Simulation summary

formula & symmetry & method & result & lab value \\
\hline
monoclinic CaBO$_{3}$H & P2$_{1}$, monoclinic & r2SCAN & volume 10.7 A^3/atom & CaBO3H (P21/c): volume = 10.61 Å³/atom (diffraction) \\
Y4SnTeSe2 & P2/m & HSE06 & calculated band gap including spin-orbit coupling 0.00 eV & - \\
monoclinic HgAg$_{4}$Si$_{2}$S$_{7}$ & Cc, monoclinic & HSE06 & calculated minimum direct energy gap 2.32 eV; calculated band gap including spin-orbit coupling 2.03 eV; calculated lowest direct bandgap including spin-orbit interaction 2.32 eV & - \\
monoclinic TlNa$_{5}$Br$_{6}$ & C2/m, monoclinic & r²SCAN+rVV10 & E$_{hull}$ 25 meV/atom; E$_{coh}$ per atom 3.04 eV per atom; mass per unit volume 4.00 g/cc; ΔH$_{f}$ (incl. SOC) -1.618 eV per atom & - \\
Na4Sc3US8 & R-3m & r2SCAN & net magnetization 0.10 T; spin polarization at the Fermi level 92 % & - \\
monoclinic HoCe$_{2}$Rb$_{3}$S$_{6}$ & C2/m, monoclinic & r²SCAN+rVV10 & M$_{tot}$ (excl. Ho 4f) 2 μB per formula unit; magnetization μ$_{0M}$ (Ho-4f moments not included) 0.068 T & - \\
monoclinic ZnTlLiF$_{4}$ & P2$_{1}$/m, monoclinic & HSE06 & calculated electronic band gap 5.24 eV & - \\
monoclinic NbCr$_{3}$Cu$_{2}$S$_{8}$ & C2, monoclinic & r2SCAN & formation energy per atom -0.95 eV per atom & - \\
tetragonal MnThPN & P4/nmm, tetragonal & r²SCAN shifted to the HSE06 gap & refractive index in the long-wavelength limit 3.18; electronic dielectric constant 10.1; refractive index at 589 nm 3.83; long-wavelength birefringence 0.296; Δn at 589 nm 0.572; energy at which direct absorption first reaches 1 per micrometre 1.76 eV & - \\
C49 TiGe$_{2}$ & - & r2SCAN & resistivity–mean free path product along the worst axis 50.4 ×10⁻¹⁶ Ω m² & - \\
trigonal Ca$_{2}$NaRb$_{3}$F$_{9}$ & P$\bar{3}$m1, trigonal & r2SCAN & orbital-resolved DOS at E$_{F}$ for Ca 3d (eV⁻¹ per Ca atom) 0.011; orbital-resolved DOS at E$_{F}$ for F 2p (eV⁻¹ per F atom) 1.38 & - \\
Sc3AuZn2 & P-3m1 & r2SCAN & shear modulus G 45.3 GPa; E 117 GPa; Poisson coefficient 0.29; mass per unit volume 6.82 g/cc; B 93.0 GPa; Ranganathan–Ostoja-Starzewski anisotropy index 1.3 & - \\